Simulation summary

compound	symmetry	theory	result	experiment
URu2Si2	I4/mmm	SCAN	mean atomic volume 16 Å3/atom	volume = 16.40 Å³/atom (diffraction)
YCl3	C2/m	r2SCAN	c 6.554 Å	a = 6.92, b = 11.94, c = 6.44 Å (diffraction, on the paper's own axes)
InBr3	C2/m	r2SCAN+D4	mean atomic volume 32 Å3/atom	volume = 30.33 Å³/atom (diffraction)
NaVSi2O6 pyroxene	-	RPBE	elastic modulus C33 243 GPa; elastic modulus C44 59.9 GPa; elastic modulus C66 81.7 GPa	-